HISS gives LaPdGe2Si [I4mm] (+1% biaxial strain in the (100) plane) (remark: doubtful) an energy difference ΔE with respect to the unstrained lattice of 2.264 meV per atom. DFT-PBEsol predicts that Hf2Co4AgAu [I4/mmm] has a DOS within ~0.4 eV of E_F of 0.750 states/eV per atom, a spin polarisation in the vicinity of the Fermi level of -58.50 %, a shear modulus (VRH average) of 102.2 GPa, a modulus of elasticity (Hill average) of 261.7 GPa, a frequency of the highest optical mode at Γ in the computed cell of 249.8 cm^-1 and a maximum atom-resolved spin moment of 0.517 Bohr magnetons. DFT (LDA) gives KAgF6 [R-3m] (at 6 GPa) (remark: without LO-TO splitting) a highest phonon wavenumber at q = 0 (without LO–TO splitting) of 662 cm^-1. AM05 gives MnPtRhZn [F-43m] a DOS within ~0.2 eV of E_F of 0.585 states/eV per atom, an average v_F of 2.602 10⁵ m/s, a spin polarisation in the vicinity of the Fermi level of 62.96 % and a maximum atom-resolved spin moment of 3.520 Bohr magnetons. DFT (r2SCAN) predicts that Cd4S6SeZn3 [R3m] has a frequency of the lowest Γ-point optical mode (negative values denote imaginary frequencies) of 24.17 cm^-1. DFT-PBEsol gives Al3InP2Sb2 [C2] a frequency of the lowest Γ-point optical mode (negative values denote imaginary frequencies) of 66.05 cm^-1. DFT (r2SCAN) predicts that Mg2PN3 [Cmc21] has a compression modulus of 166 GPa. SevenNet-0 (machine-learned potential) predicts that BaIrO6Rh [P312] (+1% strain along the [0001] axis, no transverse cell relaxation) has an energy difference ΔE with respect to the unstrained lattice of 0.448 meV per atom and a uniaxial stress (+ tensile, − compressive) of 0.939 GPa. DFT-PBEsol predicts that BaGa2Pt2 [I4/mmm] has a volume per atom of 20.8 Å³ per atom. DFT (r2SCAN) predicts that MoPt2-type Pt2V (+2% (001) biaxial strain) has an a-axis length of 2.774 Å, a b-axis lattice constant of 3.871 Å, a c of 8.233 Å, a mass density of 16.57 g/cm^3, a mean nearest-neighbor separation of 2.696 Å and a distance from platinum to the closest atom in its first coordination shell of 2.677 Å. As measured, Pt2V (Immm) has a = 2.73, b = 3.8, c = 8.323 Å (diffraction, on the paper's own axes). DFT-PBEsol predicts that wurtzite InP ((10-10)-plane biaxial strain: -4.5%, cell clamped out of plane) has a theoretical minimum vertical band gap of 0.920 eV. When InP (P63mc) is measured, the band gap is 1.42 eV (nanostructure, 300 K, photoluminescence). N12-SX predicts that CuPtY2 [Fm-3m] has a volume per atom of 21.1 Å³ per atom. hybrid DFT (HSE06) gives CoNiTa [P6_3/mmc] (remark: doubtful: a missing or small moment may come from starting with too little spin, or none) a DOS within ~0.2 eV of E_F of 0.382 states/eV per atom. hybrid DFT (HSE06) gives CoFeP2Pd2 [P-4m2] a volume per atom of 12.2 Å³ per atom. DFT-PBEsol gives O3SrZr [R-3c] a volume per atom of 13.7 Å³ per atom. As measured, O3SrZr (Pnma) has a volume of 13.79 Å³/atom (diffraction). MACE-MPA-0 (machine-learned potential) predicts that YRhC2 [Amm2] has a frequency of the lowest Γ-point optical mode (negative values denote imaginary frequencies) of 151.1 cm^-1.